DFT results

Task: estimate the r2SCAN+D3(BJ)+SOC result for a Mo-on-Nb substitution (site 1 of 2) in triclinic NbS$_{3}$ (1 out of 8) (remark: doubtful: it includes the strain energy of another functional's geometry).
Answer: ΔE$_{sub}$ 2.0 eV

Q: What does BEEF-vdW give for a neutral Mg-on-Zn antisite (site 2 of 5) in magnesium cadmium zinc oxide (Mg$_{2}$CdZn$_{5}$O$_{8}$) (R3m) (48-atom supercell, referenced to the pure elements) (remark: doubtful: it includes the strain energy of another functional's geometry)?
A: The E$_{f}$ is -2.5 eV.

Task: estimate the r2SCAN-L result for a Cd-on-Ga substitution in Y$_{2}$Zn$_{4}$GaAl$_{3}$ intermetallic (P-4m2) (1 out of 4) (remark: doubtful: it includes the strain energy of another functional's geometry).
Answer: ΔE$_{sub}$ 0.5 eV

Q: What does rVV10 give for a two-dimensional (2D) nanosheet of vanadium tin platinum selenide (VSnPt$_{2}$Se$_{8}$) (C2/m) (1-layer-thick film)?
A: The mean nearest-neighbor separation is 2.571 Å, the distance between the outermost atomic planes is 2.989 Å, the unit-cell parameter a is 7.539 Å and the lattice parameter b is 12.91 Å.

Task: estimate the r²SCAN result for a Fe-on-Ni substitution in nickel indium telluride (NiIn$_{2}$Te$_{4}$) (I-4) (1 out of 5) (remark: doubtful).
Answer: near-Fermi-level density of states (DOS, window half-width ≈ 0.4 eV) 0.262 states/eV per atom and spin polarisation in the vicinity of the Fermi level -45.70 %

Task: estimate the HSE result for the (110) surface of BaCa4Zn (P4/mmm) (8.1 Å film).
Answer: workfunction 2.7 eV

Q: What does PET-OMat-S (machine-learned potential) give for RhPd6Pt2 (Immm)?
A: The Hill-averaged shear modulus G$_{H}$ is 52.85 GPa, the Young's modulus (Voigt–Reuss–Hill average) is 144.6 GPa, the Γ-point frequency of the computational cell's topmost phonon branch is 194.4 cm-1, the ΔH$_{mix}$ relative to RhPt$_{8}$ (I4/mmm) and RhPd$_{8}$ (I4/mmm) is -15.25 meV per atom, the Poisson's ratio (Hill) is 0.368 and the polycrystalline longitudinal elastic wave velocity v$_{l}$ is 4.291 km s⁻¹.

Task: estimate the r²SCAN result for a Hg-on-Ag substitution in Ag$_{2}$GeSTe$_{2}$ (Cm) (1 out of 12).
Answer: ΔE$_{sub}$ 0.2 eV

In the lab, undoped InAgO2 (3-layer polytype, R-3m) shows a band gap of 2.1 eV (powder, diffuse reflectance).
Q: What does HSE give for a Sc-on-Ag substitution in delafossite InAgO$_{2}$ (R-3m) (1 out of 7)?
A: The calculated widest DOS gap near the Fermi level E$_{F}$ is 1.274 eV and the calculated occupied-unoccupied gap is 0.495 eV.

Q: What does r²SCAN give for a (111)-oriented surface of DyAl$_{3}$ intermetallic (Pm-3m) (thickness t = 7.3 Å)?
A: The γ$_{surf}$ is 1.3 J m⁻².

Q: What does HSE give for a (100)-oriented surface of Al$_{4}$PAs$_{2}$Sb (I-42m) (thickness t = 8.6 Å)?
A: The mean nearest-neighbor separation is 2.438 Å, the extent of the slab's atomic coordinates along the surface normal is 6.654 Å and the minimum nearest-neighbour distance is 2.380 Å.

Task: estimate the vdW-DF-C09 result for mercury zinc sulfide (HgZnS$_{2}$) (Pmc2$_{1}$).
Answer: lowest zone-center optical phonon frequency (negative if imaginary) 22.21 cm-1

Q: What does BLYP give for a (110)-oriented surface of B2 RuTi (Pm-3m) (thickness t = 8.6 Å) (remark: doubtful: it includes the strain energy of another functional's geometry)?
A: The γ$_{surf}$ is 1.9 J m⁻².

Q: What does LDA give for CaAu$_{3}$Sn$_{3}$ intermetallic (P2$_{1}$/m)?
A: The near-Fermi-level density of states (DOS, window half-width ≈ 0.4 eV) is 0.410 states/eV per atom.

Task: estimate the OFR2 result for Pt$_{8}$Ba$_{4}$As$_{3}$P (C222).
Answer: formation energy from the elements -0.8 eV atom⁻¹

Q: What does r²SCAN give for the (110) surface of Ta2CN (Cmc21) (8.2 Å film)?
A: The mean nearest-neighbor separation is 2.140 Å, the extent of the slab's atomic coordinates along the surface normal is 7.159 Å and the minimum nearest-neighbour distance is 2.048 Å.

Task: estimate the AM05 result for a Ni-on-Fe substitution in iron boride (Fe$_{2}$B$_{3}$) (P6$_{3}$/mmc) (x_Ni = 25%).
Answer: near-Fermi-level density of states (DOS, window half-width ≈ 0.4 eV) 0.399 states/eV per atom

Task: estimate the HSE12 result for a C-on-N substitution in ZnTi$_{2}$N MAX phase (1 out of 8).
Answer: near-Fermi-level density of states (DOS, window half-width ≈ 0.4 eV) 0.307 states/eV per atom

Q: What does MGGAC give for a (001)-oriented surface of In$_{2}$Al intermetallic (C2/c) (thickness t = 11.1 Å)?
A: The calculated electronic band gap is 0.0 eV.

Task: estimate the r²SCAN result for a (001)-oriented surface of protactinium chloride (PaCl$_{4}$) (I4$_{1}$/amd) (thickness t = 5.6 Å) (remark: doubtful).
Answer: workfunction 4.9 eV

Measurements on MgTe (P63mc) find a volume of 32.42 Å³/atom (diffraction).
Task: estimate the HSE result for magnesium telluride (MgTe) (P4$_{2}$/mnm).
Answer: volume 35 Å3/atom

Task: estimate the PET-OMat-S (machine-learned potential) result for the (100) surface of Hf2PdSi2 (C2/m) (4.5 Å film).
Answer: γ$_{surf}$ 1.9 J m⁻²

Task: estimate the LDA result for a C-on-Ge substitution in GeSi$_{5}$ (Amm2) (1 out of 12).
Answer: calculated widest DOS gap near the Fermi level E$_{F}$ 0.372 eV and calculated occupied-unoccupied gap 0.372 eV

In experiments on undoped SnS2 (2H polytype, hexagonal layered, P-3m1), the band gap is 2.48 eV (single crystal, 0 K, FTIR optical absorption).
Q: What does r²SCAN give for a Ni-on-Sn substitution in 2H-SnS$_{2}$ (1 out of 9)?
A: The calculated widest DOS gap near the Fermi level E$_{F}$ is 1.017 eV and the calculated occupied-unoccupied gap is 1.017 eV.